First-principles data

WC-type vanadium(III) nitride, (11-20) slab, 4.1 Å thin film by RPBE => calculated band gap 0.00 eV; vs experimental value: bulk VN (NaCl type, Fm-3m): band gap = 0 eV (a metal, no gap)
CsMgCl3 (P63/mmc), (10-10) surface, 12.5 Å film by PBE0@PBE => valence band maximum below the vacuum level 7.64 eV
rock-salt VC (Fm-3m) by DFT (LDA) => DOS within ~0.4 eV of E_F 0.537 states/eV per atom
AlBN2, (11-20) slab, ≈7-Å-thick layer, film plane {110} in the underlying cubic frame, outermost Al exchanged for Sb by DFT-PBEsol => calculated lowest direct bandgap 1.962 eV
ZrHfSe2S2, two-dimensional (2D) nanosheet by DFT-PBEsol => enthalpy of formation -1.45 eV atom⁻¹
rhombohedral potassium metaniobate by HSE06@PBE => calculated width of the largest electronic gap close to E_F 4.151 eV, calculated gap between the highest occupied and lowest unoccupied levels 4.151 eV
TiSiC2 (R3m, No. 160), (11-20) slab, 9.5 Å thin film by DFT-PBEsol => surface formation energy 2.08 J/m²
rutile titanium(IV) oxide by DFT-PBE => atomic volume 10.7 A^3/atom; vs experimental value: volume = 10.39 Å³/atom (300 K, diffraction)
Hf2SnSiO8 (Cmm2) by HSE06@PBE => calculated width of the largest electronic gap close to E_F 4.832 eV, calculated gap between the highest occupied and lowest unoccupied levels 4.832 eV
HfZrC2 (Pmmn), neutral C vacancy (next to 4 Hf and 2 Zr), 32-atom cell by DFT-PBEsol => average outward displacement of the defect's nearest neighbors 0.077 Å, maximum atomic displacement in the host lattice 0.084 Å
scheelite-type PbWO4 (I41/a), N substituting for O, 1 in 16 by r2SCAN+rVV10 (remark: doubtful: it includes the strain energy of another functional's geometry) => substitution energy E_sub 5.04 eV
Mo4Ta (I4/m, No. 87) by rev-vdW-DF2 => DOS within ~0.2 eV of E_F 0.486 states/eV per atom
barium monosilicide (BaSi) (Cmcm, No. 63), (1 0 0) slab, 7.4 Å thin film by optB88-vdW => DOS within ~0.2 eV of E_F 0.745 states/eV per atom
H2Zn4AsPO10 (P1, No. 1) by DFT-PBEsol => electron effective mass 0.39 mₑ
MgCdSe2 (P3m1), (11-20) surface, 8.5 Å film by HSE06@PBE => calculated band gap 2.89 eV
Zr2N2ClBr, sheet by HSEsol (remark: doubtful) => electron affinity 4.64 eV